compound  space group  case  functional  V/N [A^3/atom]  measured
AuBiW2O8  P-1  -  DFT-PBEsol  13.9  -
CuZn2Ge  Pmm2  -  r²SCAN+SOC  14.7  -
Ta3CuZn2  P4/mmm  -  hybrid DFT (HSE06)  15.6  -
Cu3AsTe4  P-43m  at 0.5 GPa  PBEsol+D3(BJ)  25.0  -
L12 NbRu3  -  -  DFT-PBEsol  14.3  -
Mn3Pt  Pm-3m  -  PET-OMat-S (machine-learned potential)  13.1  -
perovskite SrFeO3  -  -  HSE12  11.2  -
Ta4TiN5  P-6m2  -  DFT (r2SCAN)  10.6  -
HfIn2Pt2  C2/m  -  DFT-PBEsol  19.8  -
double perovskite Ba2ScSbO6  -  -  N12  13.6  -
BaMg2As2O8  R-3  -  r²SCAN+D4  12.8  -
AgCuGa  Cc  -  DFT-PBEsol  14.4  -
chalcopyrite CuInS2  I-42d  -  WC  21.2  volume 21.22 Å³/atom (diffraction)
ordered Ba0.5Sr0.5PtAs  P-3m1  -  MACE-MPA-0 (machine-learned potential)  25.1  -
RbKO  P42/mmc  -  MS-B86bl  25.9  -
BVO4  I-4  -  HSEsol  14.5  -